Task: estimate the DFT-LDA result for cubic perovskite CsCdF₃ (Pm3̄m, cubic) (biaxially strained by +2% in the (001) plane).
Answer: atomic volume 17.3 A^3/atom

Q: What does WC give for InAlPAs (Pmm2, orthorhombic)?
A: The theoretical band gap is 1.00 eV.

Task: estimate the DFT-LDA result for SrP (P6̄2m, hexagonal).
Answer: theoretical smallest valence-to-conduction band gap at the same k-point 1.028 eV

Task: estimate the RPBE result for TaWSi₄ (P4/mmm, tetragonal).
Answer: formation energy per atom -0.34 eV/atom

Q: What does GGA-PBEsol give for Al₂PSb (P3m1, trigonal) (at 1 GPa)?
A: The unit cell dimension a is 4.074 Å, the c-axis length is 6.742 Å, the D_calc is 3.542 g/cc, the average distance from each atom to its closest neighbor is 2.440 Å, the shortest center-to-vertex distance in the Al coordination polyhedron is 2.369 Å and the longest Al–X distance (X = first-shell neighbor) is 2.650 Å.

Q: What does SevenNet-l3i5 (machine-learned potential) give for WTaC (R3m, rhombohedral)?
A: The Voigt–Reuss–Hill shear modulus is 57.90 GPa, the E_VRH is 159.3 GPa, the c11 is 292.3 GPa, the c12 is 169.2 GPa, the c13 is 172.5 GPa and the c33 is 309.3 GPa.

Q: What does GGA-PBE give for cubic HgF₂ (at 1.5 GPa)?
A: The electron band mass is 0.27 mₑ.

Q: What does GLLB-SC give for AlN?
A: The hole eff. mass (directional harmonic avg.) is 0.728 mₑ.

Q: What does GGA-PBEsol give for GeO₂ (I4₁/amd, tetragonal)?
A: The lowest optical phonon frequency at Γ (imaginary shown as negative) is 191.4 cm^-1, the one-third of the trace of the high-frequency dielectric tensor is 4.038, the direction-averaged lattice contribution to the thermal conductivity at room temperature is 31.29 W m-1 K-1, the κ_ph(300 K) perpendicular to the c axis is 32.44 W m-1 K-1, the mean κ_lat of the monoisotopic crystal at room temperature is 32.24 W m-1 K-1 and the long-wavelength index of refraction (isotropic average) is 2.010.
When GeO2 (P42/mnm) is measured, the electronic permittivity is 4.4 (along c) and the thermal conductivity is 52.9 W/(m K) (film, 1100 nm, along c, 300 K, time-domain thermoreflectance). When GeO2 (phase not stated) is measured, the refractive index is 1.708 (at 589 nm, 4-coordinate polymorph).

Task: estimate the PET-OMAD-S (machine-learned potential) result for MgBe7 (P-6m2).
Answer: Voigt–Reuss–Hill shear modulus 78.37 GPa, E_VRH 184.0 GPa, ω_max(Γ) of the simulation cell 617.7 cm^-1, VRH Poisson's ratio 0.174, v_L (polycrystal) 10.25 km/s and shear sound speed (polycrystalline) 6.441 km/s

Task: estimate the HSE result for B₂NP (P3m1, trigonal) (at 4.5 GPa).
Answer: theoretical band gap 1.15 eV

Task: estimate the GGA-PBEsol result for AgAu (P3m1, trigonal).
Answer: D_calc 15.04 g/cc, average distance from each atom to its closest neighbor 2.853 Å, unit cell dimension a 2.853 Å, c-axis length 9.552 Å and ⟨d⟩ from the Au site to its 12 NNs 2.887 Å

Task: estimate the LAK result for ε-ZrH₂ (I4/mmm, tetragonal).
Answer: atomic volume 9.5 A^3/atom
Experimentally, it has a volume of 9.25 Å³/atom (diffraction).

Task: estimate the GFN1-xTB (tight binding) result for zinc-blende BeSe (F-43m) (at 20 GPa).
Answer: atomic volume 14.5 A^3/atom

Task: estimate the r²SCAN result for TaWTi₂ (F4̄3m, cubic) (in the unit cell of TaWMo₂) (remark: doubtful).
Answer: lowest optical phonon frequency at Γ (imaginary shown as negative) 151.7 cm^-1

Task: estimate the GGA-PBEsol result for defect chalcopyrite ZnGa₂Te₄ (I4̄, tetragonal) (in the unit cell of CdGa₂Te₄).
Answer: average distance from each atom to its closest neighbor 2.661 Å and ⟨d⟩ from the Zn site to its 4 NNs 2.680 Å